Calculations on Bi_Te (site 2 of 4) in Ge7SSe2Te4 (space group #8) (on 1 of 12 sublattice sites) with r²SCAN yield an a-axis lattice constant of 7.934 angstrom, a unit-cell parameter b of 4.024 angstrom, a c-axis length of 23.29 angstrom, an average distance from the dopant site to its 6 nearest neighbors of 3.019 angstrom and an atomic volume change ΔΩ/Ω_0 of 1.421 %.

Calculations on GaEuGe (space group #194) with PBEsol yield an a-axis lattice constant of 4.215 angstrom and a c-axis length of 17.09 angstrom. Experimentally, it has a = 4.265 Å.

With HSE06, we obtain for Ti_Al (site 2 of 2) in AlIn3As4 (space group #8) (on 1 of 6 sublattice sites) an a-axis lattice constant of 7.361 angstrom, a unit-cell parameter b of 4.256 angstrom, a c-axis length of 27.80 angstrom, an average distance from the dopant site to its 4 nearest neighbors of 2.586 angstrom and an atomic volume change ΔΩ/Ω_0 of 0.404 %.

With HSE06, we obtain for Zn2CdS2Te (space group #156) an a-axis lattice constant of 4.120 angstrom, a c-axis length of 10.10 angstrom, a theoretical density of 4.863 g/cm³, a mean NN distance of 2.455 angstrom and a closest atom–atom distance of 2.332 angstrom.

With r²SCAN, we obtain for Na_Mg (next to 1 S and 3 Se) in CdMgSSe (space group #8) (on 1 of 8 sublattice sites) an a-axis lattice constant of 15.55 angstrom, a unit-cell parameter b of 4.172 angstrom, a c-axis length of 7.220 angstrom, an average distance from the dopant site to its 4 nearest neighbors of 2.727 angstrom and an atomic volume change ΔΩ/Ω_0 of 1.068 %.

Calculations on Pt2RuSc3 (space group #164) with r²SCAN yield an a-axis lattice constant of 4.591 angstrom, a c-axis length of 5.632 angstrom, a theoretical density of 10.11 g/cm³, a mean NN distance of 2.776 angstrom and a closest atom–atom distance of 2.759 angstrom.

Calculations on AlNiRuNb (space group #216) with r²SCAN yield an a-axis lattice constant of 6.080 angstrom, a theoretical density of 8.266 g/cm³, a mean NN distance of 2.633 angstrom and a closest atom–atom distance of 2.633 angstrom.

With r²SCAN, we obtain for SrCuSi3 (space group I4mm) an a-axis lattice constant of 4.258 angstrom and a c-axis length of 9.868 angstrom.

Calculations on Cl_Se in a sheet of TeSe2 (on 1 of 24 sublattice sites) with r²SCAN yield an a-axis lattice constant of 4.001 angstrom, a vertical distance between the top and bottom atoms of 3.416 angstrom, an average distance from the dopant site to its 3 nearest neighbors of 2.952 angstrom and a relative change in area per atom of 2.343 %.

With r²SCAN, we obtain for Na substituting for Al in Cu3Al (space group Pmmn) (12.5% Na) an a-axis lattice constant of 4.207 angstrom, a unit-cell parameter b of 5.168 angstrom, a c-axis length of 4.499 angstrom, an average distance from the dopant site to its 12 nearest neighbors of 2.660 angstrom and an atomic volume change ΔΩ/Ω_0 of 1.538 %.

Calculations on Zn3HgTe4 (space group #160) with r²SCAN yield an a-axis lattice constant of 4.398 angstrom and a c-axis length of 43.28 angstrom.

With PBEsol, we obtain for MnLaNP (space group #129) an a-axis lattice constant of 3.767 angstrom and a c-axis length of 8.174 angstrom.

With r²SCAN, we obtain for HfGe2 (space group #180) an a-axis lattice constant of 5.103 angstrom, a c-axis length of 7.015 angstrom, a theoretical density of 10.20 g/cm³, a mean NN distance of 2.757 angstrom and a closest atom–atom distance of 2.751 angstrom.

With r²SCAN, we obtain for K2Bi8Se13 (space group P-1) an a-axis lattice constant of 4.190 angstrom, a unit-cell parameter b of 12.29 angstrom and a c-axis length of 13.90 angstrom.

With r²SCAN, we obtain for C_N (site 2 of 3) in In4N3P (space group #6) (on 1 of 12 sublattice sites) an a-axis lattice constant of 6.058 angstrom, a unit-cell parameter b of 3.618 angstrom, a c-axis length of 6.511 angstrom, an average distance from the dopant site to its 4 nearest neighbors of 2.164 angstrom and an atomic volume change ΔΩ/Ω_0 of 0.254 %.

Calculations on B substituting for Al in AgAlO2 (space group Pna21) (1 in 8) with r²SCAN yield an a-axis lattice constant of 5.317 angstrom, a unit-cell parameter b of 6.932 angstrom, a c-axis length of 5.325 angstrom, an average distance from the dopant site to its 4 nearest neighbors of 1.494 angstrom and an atomic volume change ΔΩ/Ω_0 of -3.632 %.

Calculations on B1 CdO with PBEsol yield an a-axis lattice constant of 4.690 angstrom, a theoretical density of 8.267 g/cm³, a mean NN distance of 2.345 angstrom and a mean bond length at the Cd site for 6-fold coordination of 2.345 angstrom. As measured, CdO (Fm-3m) has a = 4.7 Å and a density of 8.2386 g/cm³ (rock salt, 300 K, X-ray density).

Calculations on Pb_In in InAgSTe (space group #24) (on 1 of 8 sublattice sites) with r²SCAN yield an a-axis lattice constant of 6.096 angstrom, a unit-cell parameter b of 6.321 angstrom, a c-axis length of 12.16 angstrom, an average distance from the dopant site to its 4 nearest neighbors of 2.859 angstrom and an atomic volume change ΔΩ/Ω_0 of 1.231 %.

With r²SCAN, we obtain for Mn2InTaO6 (space group R3) an a-axis lattice constant of 5.364 angstrom and a c-axis length of 14.21 angstrom.

Calculations on VW3S4Se4 (space group #8) with r²SCAN+D3(BJ) yield an a-axis lattice constant of 25.80 angstrom, a unit-cell parameter b of 3.235 angstrom and a c-axis length of 5.598 angstrom.

Calculations on Ga_Si (site 3 of 3) in Ti13Si3 (space group #25) (on 1 of 6 sublattice sites) with r²SCAN yield an a-axis lattice constant of 4.548 angstrom, a unit-cell parameter b of 5.786 angstrom, a c-axis length of 9.734 angstrom, an average distance from the dopant site to its 12 nearest neighbors of 2.841 angstrom and an atomic volume change ΔΩ/Ω_0 of 0.638 %.

Calculations on Mg2Si2P3As (space group #5) with r²SCAN yield an a-axis lattice constant of 11.77 angstrom, a unit-cell parameter b of 5.752 angstrom and a c-axis length of 5.789 angstrom.

Calculations on Ni_Ge in alpha-cristobalite GeO2 (space group #92) (on 1 of 8 sublattice sites) with HSE06 yield an a-axis lattice constant of 5.114 angstrom, a c-axis length of 7.176 angstrom, an average distance from the dopant site to its 4 nearest neighbors of 1.773 angstrom and an atomic volume change ΔΩ/Ω_0 of 0.200 %.

Calculations on Ga2CuPt4La (space group #12) with r²SCAN yield an a-axis lattice constant of 7.345 angstrom, a unit-cell parameter b of 4.264 angstrom, a c-axis length of 9.233 angstrom, a theoretical density of 13.35 g/cm³, a mean NN distance of 2.625 angstrom and a mean bond length at the Ga site for 7-fold coordination of 2.615 angstrom.